Computed values

At the GFN1-xTB (tight binding) level, ordered Si0.5Ge0.5 (P-6m2) (-2.4% biaxial strain parallel to (10-10)) shows a mean atomic volume of 22.5 Å3/atom.

At the PBE+D4 level, zinc-blende CdTe (F-43m) shows a mean atomic volume of 34.6 Å3/atom. Experimentally, CdTe (F-43m) has a volume of 34.01 Å³/atom (diffraction).

At the PBE level, CsCl-type CaPd (Pm-3m) shows a mean atomic volume of 22.2 Å3/atom.

At the PBEsol level, Pt shows a mean atomic volume of 15.0 Å3/atom. When it is measured, the volume is 15.08 Å³/atom (diffraction).

According to PBEsol, rutile O2Sn (-1% uniaxial deformation along [001]) has a mean atomic volume of 12.2 Å3/atom. In experiments on unstrained O2Sn (P42/mnm), the volume is 11.91 Å³/atom (diffraction).

At the CHGNet 0.3.0 (machine-learned potential) level, Ba2LaO6Sb (R-3) shows a mean atomic volume of 16.6 Å3/atom.

According to PBEsol, L12 AlCu3 has a mean atomic volume of 12.0 Å3/atom.

At the PBEsol level, tetragonal C2Ca shows a mean atomic volume of 15.5 Å3/atom. Experimentally, C2Ca (P-1) has a volume of 16.32 Å³/atom (diffraction).

According to r2SCAN, SnSi3 (P3m1) (+1% biaxial strain in the (0001) plane) has a mean atomic volume of 23.9 Å3/atom.

At the PBEsol level, BGaP2 (P-4m2) (external pressure of 3 GPa) shows a mean atomic volume of 15.1 Å3/atom.

At the PBE level, zinc-blende MgSe (F-43m) shows a mean atomic volume of 26.9 Å3/atom.

According to MEAM (force field), hcp Ti (external pressure of 6 GPa) has a mean atomic volume of 16.8 Å3/atom. As measured, Ti (P63/mmc) at ambient pressure has a volume of 17.64 Å³/atom (diffraction).